P2Pd3S8 (#164) by PBE0@PBE => computed band gap 3.3 eV; vs measured: band gap 2.0 eV (trigonal layered kagome, single crystal, optical transmittance)
H2KO3PS (#8) by PBEsol (remark: without LO-TO splitting) => highest zone-center phonon frequency 2271 cm-1